{"formula": "AuCu2Sn", "sg": "Ama2", "case": "(100) surface, 8.9 Å film", "xc": "PW91", "E_vac − EF [eV]": 4.56}
{"formula": "AsNb2P", "sg": "Imm2, orthorhombic", "case": "(100) face, 10.0 Å film", "xc": "GGA-PBEsol", "density of states N(E) averaged over approximately EF ± 0.2 eV [states/eV per atom]": 0.589}
{"formula": "CoGe2Ni", "sg": "Pmc2_1, orthorhombic", "xc": "GGA-PBE", "lattice parameter a [Å]": 3.428, "b-axis lattice constant [Å]": 5.941, "c-axis length [Å]": 5.302, "mass density [g cm⁻³]": 8.085, "nearest-neighbor distance averaged over all atoms [Å]": 2.344, "shortest interatomic distance [Å]": 2.340}
{"formula": "BiNbO4", "sg": "P2/c, monoclinic", "case": "Zr dopant on a Nb site, 1 in 4", "xc": "GGA-PBE", "lattice parameter a [Å]": 5.264, "b-axis lattice constant [Å]": 5.872, "c-axis length [Å]": 5.421, "⟨dNN⟩ (dopant site, 6-fold coordination) [Å]": 2.123, "relative change in volume per atom [%]": 2.426}
{"formula": "AuGaTe2", "sg": "P3m1", "xc": "PET-MAD-S 1.6 (machine-learned potential)", "mean atomic volume [Å3/atom]": 30.9}
{"formula": "cubic perovskite O3SrZr", "xc": "GGA-PBE", "lattice parameter a [Å]": 4.173, "mass density [g cm⁻³]": 5.185, "nearest-neighbor distance averaged over all atoms [Å]": 2.259, "average distance d_avg from Zr to the 6 nearest atoms [Å]": 2.086, "measured": "a = 4.154 Å (cubic perovskite), density = 5.48 g/cm³ (cubic perovskite, pycnometry)"}
{"formula": "BiSb3Se2TeS3", "case": "sheet", "xc": "PET-OMAD-S (machine-learned potential)", "mixing energy relative to isostructural BiSb3Se2Te4 and BiSb3Se2S4 sheets [meV per atom]": 5.306}
{"formula": "SiGe", "sg": "Cm", "case": "Co substituting for Si (site 4 of 6), 16.7% Co", "xc": "r²SCAN", "remark": "doubtful: the moment doesn't fit the electron count, so bands are partly filled on this k-mesh", "net spin magnetic moment per cell [μ_B]": 0.662, "max. atomic spin moment ms [μ_B]": 0.868}
{"formula": "AlCWZr", "sg": "P-6m2, hexagonal", "xc": "GGA-PBEsol", "density of states N(E) averaged over approximately EF ± 0.4 eV [states/eV per atom]": 0.506}
{"formula": "M'-YTaO4", "sg": "P2/c", "case": "N substituting for O (3-fold site), 12.5% N", "xc": "AM05", "calculated max. energy gap near EF [eV]": 2.658, "calculated highest occupied to lowest unoccupied eigenvalue gap [eV]": 0.308, "measured": "undoped YTaO4 (P2/c): band gap = 5.1 eV (powder, absorption edge and luminescence excitation)"}
{"formula": "Al2SSe", "sg": "R3m, rhombohedral", "case": "neutral vacancy on the S sublattice, 28-atom cell", "xc": "PBE+D3(BJ)", "calculated max. energy gap near EF [eV]": 1.099, "calculated highest occupied to lowest unoccupied eigenvalue gap [eV]": 1.099}
{"formula": "Ge3O8Si", "sg": "P1, triclinic", "xc": "PBEsol+D3", "remark": "doubtful: it includes the strain energy of another functional's geometry", "ΔHf [eV per atom]": -1.73}
{"formula": "F2Pb", "sg": "P4_12_12, tetragonal", "case": "(001) face, 8.0 Å film", "xc": "HSE06@PBE", "calculated energy band gap [eV]": 5.73, "measured": "bulk F2Pb (Fm-3m): band gap = 5.84 eV (298 K, reflectance)"}
{"formula": "AlCl6Ga", "sg": "C2, monoclinic", "xc": "PBE+D3(BJ)", "average distance d_avg from Al to the 6 nearest atoms [Å]": 2.332, "average distance d_avg from Ga to the 6 nearest atoms [Å]": 2.382}
{"formula": "Pb5S4Se", "sg": "R-3m, rhombohedral", "case": "(11-20) face, 4.2 Å film", "xc": "GGA-PBE", "E_vac − E_VBM [eV]": 4.67}
{"formula": "hcp La", "case": "(0001) face, 8.9 Å film", "xc": "rev-vdW-DF2", "density of states N(E) averaged over approximately EF ± 0.2 eV [states/eV per atom]": 2.275}